compound & symmetry & case & functional & remark & result & lab value \\
\hline
Nb3S & Pm-3n & - & PET-OMAD-S (machine-learned potential) & - & average volume per atom 15.7 Å3/atom & - \\
ZrCrV4C2 & Amm2 & 1 + 1 superlattice & TM & doubtful: it includes the strain energy of another functional's geometry & E$_{f}$ -0.26 eV/atom & - \\
cubic strontium fluoride & Fm$\bar{3}$m & - & DFT-HSE06 & - & average volume per atom 16.4 Å3/atom & volume 16.26 Å³/atom (diffraction) \\
MnRh & Pm$\bar{3}$m & - & SCAN+rVV10 & - & E$_{f}$ -0.43 eV/atom & - \\